Crystal & Space group & Case & Theory & Result & lab value \\
\hline
Ca5S4Se & C2/m & (110) surface, 7.6 Å film & DFT-LDA & conduction band minimum below the vacuum level 2.74 eV & - \\
indium telluride (InTe) & R-3m, no. 166 & freestanding sheet, 1-layer & vdW-DF2 & calculated bandgap energy 0.75 eV & InTe (P63/mmc): band gap = 2.1 eV (film, 1 layer, scanning tunnelling spectroscopy) \\